Calculated properties

Formula	Symmetry	Case	Method	Result	measured
Li₂Al₃B₁₀	#65	-	DFT-PBE	atomic volume 8 Å³/atom	-
LiReMn₂H₆	#225	-	r²SCAN+rVV10	highest magnetic moment on any atom 4.17 μ_B; μ_0M_s 0.00 T; magnetic energy difference ΔE = E_other − E_FM (lowest-energy other order) -193 meV per magnetic atom	-
BiTeCl	P63mc	-	r²SCAN+rVV10	G-modulus 12.8 GPa; tensile modulus 32.4 GPa	-
RbLiCl2	Cmcm	-	r²SCAN0	theoretical direct gap E_g^dir 7.65 eV; ρ_calc 2.54 g/cm³; formation energy ΔE_cp relative to the most competing phases -4 meV per atom	-
TmPdGa₂	#63	-	DFT-PBE	atomic volume 18 Å³/atom	volume = 17.85 Å³/atom (diffraction)
NaRhGe	P4/nmm	element: Rh	PBEsol, harmonic	softest optical mode frequency at q = 0 in GGA-PBEsol (negative if unstable) 128 cm^-1; GGA-PBEsol frequency of the top Gamma-point phonon excluding the LO shift 263 cm^-1; PBEsol frequency of the softest cell-doubling mode (negative values denote imaginary modes) 31 cm^-1; PBEsol frequency of the most unstable phonon mode (negative, or 0 if no mode is unstable) 0 cm^-1; maximum phonon frequency (PBEsol) 263 cm^-1; PBEsol mean phonon frequency ⟨ω⟩ 169 cm^-1	-
Cu2ZnO4	Fd-3m	-	DFT-r2SCAN	net spin moment 0.6 Bohr magnetons per atom	-
clinosafflorite (CoAs₂)	-	-	DFT-r2SCAN	net spin moment 0.0 Bohr magnetons per atom	-